{"formula": "GeSiCSn", "sg": "Cc", "case": "external pressure of 10 GPa", "xc": "DFT-r2SCAN", "lowest ω_opt(Γ) (< 0 if imaginary) [cm⁻¹]": 98.65}
{"formula": "Sr2CaMg6N6", "sg": "P-31m", "xc": "WC", "ΔH_f [eV atom⁻¹]": -1.00}
{"formula": "Ti2SSe2Te", "sg": "P3m1", "xc": "HSE06+D3(BJ)", "ΔH_f [eV atom⁻¹]": -1.24}
{"formula": "Mo2CGe", "sg": "R3m", "xc": "DFT (LDA)", "density of states N(E) averaged over approximately E_F ± 0.2 eV [states/eV per atom]": 0.591, "average electron speed at the Fermi level [10⁵ m/s]": 4.424}
{"formula": "WRh2Cu", "sg": "Pmmm", "xc": "DFT-HSE06", "remark": "without LO-TO splitting", "ω_max(Γ) [cm⁻¹]": 237}
{"formula": "CuGaAl", "sg": "F-43m", "xc": "DFT (LDA)", "lowest ω_opt(Γ) (< 0 if imaginary) [cm⁻¹]": 195.9}
{"formula": "Zr2AlN3", "sg": "Immm", "xc": "DFT-r2SCAN", "remark": "without LO-TO splitting", "ω_max(Γ) [cm⁻¹]": 652}
{"formula": "GaSb", "case": "(001)-plane biaxial strain: -1%", "xc": "DFT-PBEsol", "lattice thermal conductivity at 300 K, averaged over x, y and z [W m-1 K-1]": 31.53, "phonon thermal conductivity κ_ph in the plane normal to c at 300 K [W m-1 K-1]": 31.18, "phonon thermal conductivity along the c-axis at 300 K [W m-1 K-1]": 32.22, "average κ_L at 300 K (isotopically pure) [W m-1 K-1]": 32.41, "expt.": "unstrained GaSb (F-43m): thermal conductivity = 40 W/(m K) (300 K); unstrained GaSb (zincblende, F-43m): thermal conductivity = 0.32 W/(cm K) (single crystal, 300 K), thermal conductivity = 33 W/(m K) (298 K)"}
{"formula": "PdPtGe2", "sg": "Pmn21", "xc": "DFT-r2SCAN", "volume per atom [Å³/atom]": 16.3}
{"formula": "Y2Fe4Si3Ge", "sg": "Amm2", "xc": "DFT-r2SCAN", "lowest ω_opt(Γ) (< 0 if imaginary) [cm⁻¹]": 116.5}
{"formula": "TlMgCuS2", "sg": "P2/c", "case": "external pressure of 1.5 GPa", "xc": "vdW-DF2", "calculated band gap [eV]": 1.93}
{"formula": "MgSc2SnN4", "sg": "I-42m", "xc": "PET-OMat-S+D3(BJ) (machine-learned potential)", "B_0 [GPa]": 131}
{"formula": "Tl4BiSb3", "sg": "I4/mmm", "case": "lattice parameters set to In4BiSb3 values", "xc": "rVV10", "density of states N(E) averaged over approximately E_F ± 0.2 eV [states/eV per atom]": 0.505}
{"formula": "In2Ga3AsSb4", "sg": "R3m", "xc": "MGGAC", "average electron effective mass [m_0]": 0.09}
{"formula": "BaRh2GaAs", "sg": "I4mm", "case": "(100)-plane biaxial strain: +0.5%", "xc": "DFT-r2SCAN", "remark": "without LO-TO splitting", "ω_max(Γ) [cm⁻¹]": 261}
{"formula": "Nb2HfC3", "sg": "Immm", "xc": "DFT-HSE06", "ΔH_f [eV atom⁻¹]": -0.83}
{"formula": "InAl3PSb3", "sg": "R3m", "xc": "PET-OMat-S (machine-learned potential)", "volume per atom [Å³/atom]": 29.0}
{"formula": "Sc2GaC", "sg": "R3m", "xc": "r2SCAN+SOC", "ΔH_f [eV atom⁻¹]": -0.65}
{"formula": "Mg2ZnTe3", "sg": "P63/mcm", "xc": "TASK", "calculated minimum vertical band gap [eV]": 2.469}
{"formula": "MgSc2HfO6", "sg": "R3", "xc": "vdW-DF2", "calculated band gap [eV]": 4.39}
{"formula": "LiO", "sg": "C2/m", "case": "external pressure of 6 GPa", "xc": "DFT-r2SCAN", "volume per atom [Å³/atom]": 8.2, "expt.": "LiO (P63/mmc) at ambient pressure: volume = 8.37 Å³/atom (diffraction)"}
{"formula": "Ba2ScO3", "sg": "Immm", "case": "uniaxially strained by -0.75% along [001]", "xc": "rev-vdW-DF2", "volume per atom [Å³/atom]": 18.8}
{"formula": "Ti3RuAg4", "sg": "P4/mmm", "xc": "MACE-MPA-0 (machine-learned potential)", "elastic constant C44 [GPa]": 41.57, "Poisson's ratio (Voigt–Reuss–Hill average)": 0.394}
{"formula": "AgCuBi", "sg": "F-43m", "xc": "WC", "density of states N(E) averaged over approximately E_F ± 0.4 eV [states/eV per atom]": 0.366}
{"formula": "15R-SiC", "sg": "R3m", "case": "+1.6% biaxial strain in the (11-20) plane", "xc": "MACE-MPA-0 (machine-learned potential)", "remark": "without LO-TO splitting", "ω_max(Γ) [cm⁻¹]": 830, "expt.": "unstrained SiC (15R, R3m): highest zone-centre phonon = 965 cm⁻¹ (Raman)"}
{"formula": "Sr2RhGaN", "sg": "P4/mmm", "xc": "DFT-r2SCAN", "(ρλ)_c [10⁻¹⁶ Ω m²]": 8.532}
{"formula": "Bi3O4Br", "sg": "P4/mmm", "xc": "evGW0@r2SCAN", "photon energy at which the absorption coefficient reaches 10 μm⁻¹ [eV]": 3.868, "reflectance at 589 nm [%]": 18.50, "optical constant n at 589 nm": 2.509, "extinction coefficient at 589 nm": 0.000, "optical constant n at 193 nm": 2.663, "extinction coefficient at 193 nm": 1.526}
{"formula": "Ag2MnPbS4", "sg": "I-42m", "xc": "r2SCAN-L", "density of states N(E) averaged over approximately E_F ± 0.2 eV [states/eV per atom]": 0.418, "degree of spin polarisation around E_F [%]": 84.90, "largest single-site spin moment (m_max) [μB]": 3.480}
{"formula": "AgNi2Co3", "sg": "P4/mmm", "xc": "DFT-r2SCAN", "remark": "without LO-TO splitting", "ω_max(Γ) [cm⁻¹]": 265}
{"formula": "Ga3Al2N4P", "sg": "Cm", "case": "-1% biaxial strain in the (010) plane", "xc": "DFT-PBEsol", "volume per atom [Å³/atom]": 12.2}
{"formula": "BeMg2ZnSeTe3", "sg": "Amm2", "xc": "DFT-PBEsol", "ΔH_f [eV atom⁻¹]": -0.64}
{"formula": "AuMnS2", "sg": "R-3m", "case": "lattice parameters set to AuCoS2 values", "xc": "DFT-PBEsol", "density of states N(E) averaged over approximately E_F ± 0.2 eV [states/eV per atom]": 0.285, "average electron speed at the Fermi level [10⁵ m/s]": 2.111, "degree of spin polarisation around E_F [%]": -96.96, "largest single-site spin moment (m_max) [μB]": 1.901}